Q: What does PBE+U give for K2FeSi2O6 in #20?
A: The maximum atom-resolved spin moment is 3.710 Bohr magnetons.

Task: estimate the DFT-HSE06 result for In4Al2B2Sb3As5 in Pm (remark: doubtful: the step to a band edge, which was taken from another method's bands, may not hold here).
Answer: calculated bandgap 0.20 eV

Task: estimate the PBEsol0 result for Pb2ZnSSe2 in #119.
Answer: calculated bandgap 1.85 eV

Q: What does DFT-PBEsol give for YCo5 in #191 (under biaxial strain of -1% in the (0001) plane)?
A: The density of electronic states g(E) within roughly 0.2 eV on either side of the Fermi level is 1.555 states/eV per atom, the electron spin polarization in an energy window around EF is -75.13 %, the maximum atom-resolved spin moment is 1.444 Bohr magnetons, the energy relative to the unstrained structure is 2.121 meV atom⁻¹ and the avg. in-plane stress (+ = tension) is -2.794 GPa.
In experiments on unstrained YCo5 (CaCu5 type, P6/mmm), the ordered moment is 1.74 μB (for Co, neutron diffraction).

Task: estimate the SevenNet-l3i5 (machine-learned potential) result for Pt (platinum) in #225.
Answer: volume per atom 15.7 Å³ per atom
As measured, it has a volume of 15.08 Å³/atom (diffraction).

Task: estimate the PBE0@PBE result for Cd5S4Se in Cm (+2% biaxial strain in the (010) plane).
Answer: calculated bandgap 2.26 eV

Q: What does DFT-r2SCAN give for CaCu2O2 in #141 (+0.8% uniaxial strain parallel to [110])?
A: The lattice parameter a is 5.256 Å, the c-axis length is 9.529 Å, the ρ_calc is 5.026 g/cm³, the mean distance to the closest neighbouring atom is 1.932 Å, the shortest Ca–neighbor distance in the first coordination shell is 2.276 Å and the distance from Ca to its farthest first-shell neighbor is 2.276 Å.

Task: estimate the DFT-PBE result for Hf4CdAlC2 in P-6m2.
Answer: ρ_calc 10.55 g/cm³, mean distance to the closest neighbouring atom 2.475 Å, lattice parameter a 3.285 Å, c-axis length 14.77 Å and average nearest-neighbor distance at the 3-coordinate Hf site 2.270 Å

Task: estimate the DFT-PBEsol result for Hg2AsBr in P3m1 (on the lattice of Cd2AsBr).
Answer: wavenumber of the lowest-lying optical phonon at the Brillouin zone centre (negative if imaginary) 17.80 cm-1

Task: estimate the MACE-MPA-0 (machine-learned potential) result for NbTaCSi in P4/mmm.
Answer: E_f 0.00 eV per atom

Q: What does DFT-PBEsol give for Hf2VN3 in #71 (ferromagnetic (001) planes stacked antiferromagnetically)?
A: The calculated bandgap is 0.00 eV.

Task: estimate the PET-OMat-S (machine-learned potential) result for Ta3WO8 in P2/m (remark: doubtful: it relaxed to a cell whose proportions differ from the given one's by over 8%).
Answer: wavenumber of the lowest-lying optical phonon at the Brillouin zone centre (negative if imaginary) 68.10 cm-1